DFT results

When FeCo2Sn (P4/mmm) is calculated with SevenNet-0 (machine-learned potential) (remark: doubtful: it relaxed to a cell whose proportions differ from the given one's by over 8%), the lowest optical phonon at the zone centre (negative if imaginary) is 63.20 cm⁻¹.

We ran HSE06 on Ti3CoS6 (R3) (R3 ordered phase, 50% dissimilar pairs) and found that its largest spin moment on one atom is 2.229 μB.

When Al7PAs2Sb4 (R3m) is calculated with r2SCAN, the lattice constant a is 4.197 Å, the lattice constant c is 72.18 Å, the density is 3.876 g/cm³ and the mean distance to the nearest neighbour is 2.525 Å.

When half-Heusler MgCuSb (+3% equibiaxial strain in (001)) is calculated with PBEsol+D3(BJ), the density of states within about 0.2 eV of the Fermi level is 0.138 states/eV per atom and the energy relative to the unstrained cell is 12.51 meV/atom.

When InGaZnO4 (R3m) ([11-20]–[1-100] shear strain: +3%) is calculated with HSE06, the calculated band gap is 2.96 eV. In the lab, unstrained InGaZnO4 (phase not stated) shows a band gap of 3.4 eV.

When Ag3Sn5 (Pmmm) is calculated with PBEsol (remark: doubtful), the density of states within about 0.2 eV of the Fermi level is 0.334 states/eV per atom.

When CoPd2 (Cmcm) (up-up-down-down spin configuration) is calculated with OFR2, the net magnetic moment is 0.00 μB per atom.

We ran SG4 on thiourea (CH4N2S) (Pnma) and found that its hole mass (harmonic mean over directions) is 1.431 m_e.

We ran r2SCAN on PbCu3O2Se2 (Fmm2) and found that its formation energy is -0.45 eV per atom.

We ran vdW-DF3-opt2 on NaZnF3 (R3c) and found that its formation energy is -2.62 eV per atom. Experiment gives NaZnF3 (Pnma) a formation enthalpy of -1341 kJ/mol (powder, 298 K, quantitative DTA of the reaction NaF + ZnF2).

We ran MACE-MPA-0 (machine-learned potential) on InAl3P3As (P3m1) and found that its volume is 22.8 Å³ per atom.

We ran r2SCAN on InGa3N3Sb (Cm) and found that its density of states within about 0.2 eV of the Fermi level is 0.171 states/eV per atom.

We ran PBEsol on Cd2GeSe4 (Aem2) (remark: doubtful: it relaxed to a cell whose proportions differ from the given one's by over 8%) and found that its volume is 25.9 Å³ per atom.

When TiCoSi (Pnma) (-2% uniaxial strain along [100]) is calculated with r2SCAN, the longest distance from Ti to its first shell of neighbours is 3.245 Å and the mean transverse strain is 0.505 %.

We ran PET-OMat-S (machine-learned potential) on HfW3C2N2 (R-3m) and found that its formation energy is -0.16 eV per atom.

When MgPb2Zn3Te6 (Pmm2) (fixed MgCd2Zn3Te6 cell) is calculated with HSE06, the calculated band gap is 1.32 eV.

We ran HSE06 on Y2PdZn (P4/mmm) and found that its elastic constant C13 is 50.64 GPa, its elastic constant C33 is 117.2 GPa, its elastic constant C44 is 31.09 GPa, its Poisson's ratio (Hill average) is 0.297, its longitudinal speed of sound in a polycrystal is 4.330 km/s and its transverse speed of sound in a polycrystal is 2.327 km/s.

We ran DSH on Cd2HfTiO6 (R3) (uniaxially strained by +3% along [0001], zero transverse strain) and found that its calculated smallest direct gap is 5.247 eV.

We ran rMS-RPBEl on ScTi3Bi2P2 (P-3m1) (P3m1 order with 2% unlike pairs) (remark: doubtful: a label or description may not fit the structure that was computed) and found that its density of states within about 0.4 eV of the Fermi level is 0.559 states/eV per atom.

We ran PET-OMat-S (machine-learned potential) on Pd3Cu2In2 (C2/m) (remark: without LO-TO splitting) and found that its highest zone-center phonon frequency is 194 cm⁻¹.

We ran r2SCAN on Rb2VBr5 (I4mm) (-1.6% [001] uniaxial strain) and found that its lattice constant a is 7.908 Å, its lattice constant c is 9.323 Å, its density is 3.540 g/cm³, its mean distance to the nearest neighbour is 2.753 Å, its shortest distance from V to its first shell of neighbours is 2.344 Å and its longest distance from V to its first shell of neighbours is 2.519 Å.

We ran HSE06 on MnFePtNi (Imm2) (remark: doubtful: it relaxed to a cell whose proportions differ from the given one's by over 8%) and found that its density of states within about 0.4 eV of the Fermi level is 0.332 states/eV per atom and its largest spin moment on one atom is 4.295 μB.

We ran LDA (VWN) on PuPt (R-3m) (remark: not the ground state; doubtful: it includes the strain energy of another functional's geometry) and found that its energy relative to the Cmcm structure is 294.5 meV/atom.

When CoPdN3 (R3c) is calculated with r2SCAN, the volume is 9.6 Å³ per atom.

We ran r²SCAN+D3(BJ) on Ce2GeCl2 (P-3m1) (under an applied pressure of 4 GPa) and found that its volume is 25.2 Å³ per atom.

We ran PBEsol on CsRbMgH4 (Cmcm) and found that its bulk modulus is 19 GPa.

We ran PET-MAD-S 1.6 (machine-learned potential) on RbKPb2Sb2 (P3m1) and found that its elastic constant C44 is 15.02 GPa, its Poisson's ratio (Hill average) is 0.244, its longitudinal speed of sound in a polycrystal is 2.592 km/s, its transverse speed of sound in a polycrystal is 1.509 km/s and its elastic Debye temperature is 146.5 K.

We ran HISS on ZnPtF6 (P-31c) and found that its calculated band gap is 5.57 eV.

We ran MS-PBEl on FeTa2Ga2 (P4/mbm) and found that its net magnetic moment is 0.40 μB per atom.

We ran PET-OMat-S+D3(BJ) (machine-learned potential) on C12H8AgN5O3 (C2) (under an applied pressure of 4.5 GPa) and found that its volume is 9.1 Å³ per atom. In the lab, C12H8AgN5O3 (C2) at ambient pressure shows a volume of 11.46 Å³/atom (293 K, diffraction).

When Be3ZnSTe3 (R3m) is calculated with r2SCAN, the volume is 21.8 Å³ per atom.

When Föppl-structure LiO is calculated with PBEsol, the mean electron effective mass is 0.90 electron masses.